First-principles data

monoclinic Be12Ta (No. 12), neutral Ta on the Be site (14-fold site), 26-atom supercell, Be-rich conditions | PET-OMat-S (machine-learned potential) | formation energy 3.8 eV
orthorhombic ZrGeO4(0 1 0) surface (No. 65), film thickness 16.9 Å | rigid-ion Morse (force field) | surface energy σ 2.2 J/m²
GaAl2N3 (P3m1), Si substituting for Ga, 1 in 4 | GGA-PBEsol | substitution energy E_sub 0.1 eV
cubic Ge (No. 206) | GGA-PBE | volume per atom 22 Å³/atom [lab value: Ge (Fd-3m): volume 22.64 Å³/atom (298 K, diffraction)]
15R-ZnS(11-20) surface, film thickness 7.7 Å | GGA-PBE | ionization potential (IP) 6.2 eV [lab value: ZnS (phase not stated): ionisation energy 7.5 eV (photothreshold)]
NaNO2 (Imm2), (010) surface, 5.4 Å film | PBEsol+D3(BJ) | ionization potential (IP) 6.4 eV
Ga4TeSeS2, ultrathin sheet | GGA-PBE | me* 0.19 m0
NiPt (R-3m), (11-20) surface, 6.7 Å film | GGA-PBEsol | surface energy σ 2.4 J/m²